When Co2GaGe (Fm-3m) (+1.5% uniaxial strain along [111]) is calculated with SCAN, the cell volume per atom is 12 Å3/atom.
When ordered HgS0.6Se0.4 (Cm) (+1.6% uniaxial strain along [010]) is calculated with GGA-PBEsol, the cell volume per atom is 27 Å3/atom.
When AuAlSnSe4 (I-4) is calculated with GGA-PBEsol, the cell volume per atom is 26 Å3/atom.
We ran GGA-PBEsol on Al7P2AsSb4 (R3m) and found that its cell volume per atom is 26 Å3/atom.
We ran r²SCAN on double perovskite LiLa2NbO6 (-0.5% uniaxial strain along [001]) and found that its cell volume per atom is 13 Å3/atom.
We ran GGA-PBEsol on Ta4Nb7 (P-1) (-0.5% biaxial strain in the (001) plane) and found that its cell volume per atom is 17 Å3/atom.
We ran PET-OMAD-S (machine-learned potential) on SrWAs3 (C2/m) and found that its cell volume per atom is 26 Å3/atom.
As measured, C8H6N2O2S4 (P-1) at ambient pressure has a volume of 12.81 Å³/atom (298 K, diffraction). We ran HSE06+D3(BJ) on C8H6N2O2S4 (P-1) (at 1.5 GPa) and found that its cell volume per atom is 11 Å3/atom.
We ran r²SCAN on Hf6SnBi2 (P-62m) (P-62m order with 42% unlike pairs) and found that its cell volume per atom is 23 Å3/atom.
When Bi6Se4S2Te3 (C2/m) is calculated with PET-MAD-S 1.6+D3(BJ) (machine-learned potential), the cell volume per atom is 30 Å3/atom.
When Pt3Ge (I4/mcm) is calculated with r²SCAN, the cell volume per atom is 15 Å3/atom.
In experiments on unstrained Na2O (Fm-3m), the volume is 14.25 Å³/atom (diffraction). When Na2O (Fd-3m) (-1% biaxial strain in the (111) plane) is calculated with DFT-LDA, the cell volume per atom is 39 Å3/atom.
Experimentally, LiTaO3 (R3c) has a volume of 10.56 Å³/atom (diffraction). When ferroelectric LiTaO3 (R3c) is calculated with SevenNet-l3i5 (machine-learned potential), the cell volume per atom is 11 Å3/atom.
We ran GGA-PBEsol on Cu2SnO4 (C2/m) and found that its cell volume per atom is 12 Å3/atom.
When Mg5HgSSe5 (R3) is calculated with GGA-PBEsol, the cell volume per atom is 26 Å3/atom.
We ran WC on ordered W0.5Mo0.5 (Cmm2) (+1% biaxial strain in the (001) plane) and found that its cell volume per atom is 16 Å3/atom.